Simulation summary

| crystal | symmetry | case | method | average volume per atom [Å³ per atom] | measured |
|---|---|---|---|---|---|
| KCo<sub>4</sub>Ge<sub>2</sub> (potassium cobalt germanide) | I4/mcm | - | PBE | 15.4 | - |
| C15 Pd<sub>2</sub>Sr | - | - | PET-OMat-S (machine-learned potential) | 20.8 | volume 19.97 Å³/atom (diffraction) |
| ordered CoGe<sub>0.4</sub>Si<sub>0.6</sub> | C2/m | - | MACE-MPA-0 (machine-learned potential) | 11.2 | - |
| V-W compound VW | Cmmm | +2% biaxial strain in the (001) plane | PBEsol | 14.7 | - |
| MgS<sub>2</sub> (magnesium sulfide) | R-3m | - | PBEsol | 20.2 | - |
| TlNaSb<sub>2</sub>Se<sub>4</sub> | C2/m | - | PBEsol | 26.5 | - |
| FePtPdNi | Pmmm | -1% uniaxial strain along [001] | PBE | 13.7 | - |
| NaNiSe2 | C2/c | - | PBEsol | 20.7 | - |
| ordered Sn<sub>0.25</sub>Si<sub>0.75</sub> | Cm | - | SevenNet-0 (machine-learned potential) | 23.3 | - |
| CsRb<sub>2</sub>CrO<sub>3</sub> (cesium rubidium chromium oxide) | P2<sub>1</sub>3 | - | PBE+U | 25.5 | - |
| AsI<sub>3</sub> | R-3 | - | r²SCAN+D3(BJ) | 38.6 | volume 40.19 Å³/atom (diffraction) |
| Ga2PAs | Cm | - | LDA | 21.2 | - |